Computed values

* Ga2 Y1 (P6/mmm), under 4 GPa pressure: r2SCAN+SOC volume 19.9 Å³ per atom [measured: Ga2 Y1 (P6/mmm) at ambient pressure: volume 21.05 Å³/atom (diffraction)]